- Al4Sb3P (space group P-43m), neutral interstitial antimony (Sb(i)), 32-atom supercell: LAK largest spin moment on one atom 0.201 μB
- CdPb3S2Se2 (space group I4/mmm): PBEsol bulk modulus 59 GPa
- Ga2BAs3 (space group P3m1), neutral interstitial boron (B(i)), 24 atoms per supercell, pure elements as reference: LDA (remark: doubtful: it includes the strain energy of another functional's geometry) defect formation energy 2.1 eV
- iron, (110)-oriented slab, ~14 Å thick: PBEsol work function 5.0 eV
- MgZn3O4 (space group Pmm2), under -1% of biaxial strain in the (001) plane: r2SCAN calculated widest gap near the Fermi level 1.718 eV, calculated gap between filled and empty levels 1.718 eV; vs expt.: Mg0.25Zn0.75O (alloy, wurtzite, P63mc): band gap 3.8 eV (film, 300 K, optical absorption)
- Sn3Ge (space group Cc): PBE volume 31 Å³/atom
- TiFeSb, (110)-oriented slab, thickness ≈ 8 Å, Mn substituted for the outermost Ti: LDA density of states within about 0.2 eV of the Fermi level 0.962 states/eV per atom, spin polarisation near the Fermi level -0.12 %, largest spin moment on one atom 2.827 μB
- InGa2Al2Sb5 (space group R3m), (11-20) surface plane, 8.8 Å thin film: PBEsol surface energy 0.5 J/m2
- TiWSi4 (space group F222), tantalum at the titanium position (Ta(Ti)), substitution level 1/6: PBEsol substitution energy 0.7 eV
- BaMn2Sb2 (space group I4/mmm): PBE (remark: not the ground state) density of states within about 0.2 eV of the Fermi level 0.868 states/eV per atom, spin polarisation near the Fermi level -37.93 %, largest spin moment on one atom 3.284 μB; vs expt.: ordered moment 3.83 μB (tetragonal ThCr2Si2-type, single crystal, for Mn, 6 K, single-crystal neutron diffraction)
- In4AlAs2P2Sb (space group C2): SCAN (remark: doubtful: it includes the strain energy of another functional's geometry) energy of mixing from In4AlP4Sb and In4AlAs4Sb in the I-4 structure 1.354 meV/atom
- CoAgAl (space group I4mm), (1 0 0) surface plane, 5.8 Å thin film: PBE density of states within about 0.2 eV of the Fermi level 1.163 states/eV per atom
- r-BN (space group R3m), sheet, 1 layer: LDA ionization energy 6.1 eV
- SnGeS4, 2D sheet: LAK ionization energy 6.9 eV
- Cu2IrOsO6 (space group R-3): LDA (remark: doubtful: it includes the strain energy of another functional's geometry) energy of mixing from CuOsO3 and CuIrO3 in the R-3c structure -13.24 meV/atom
- Al4AsP3 (space group P-43m): PBEsol energy of formation -0.5 eV/atom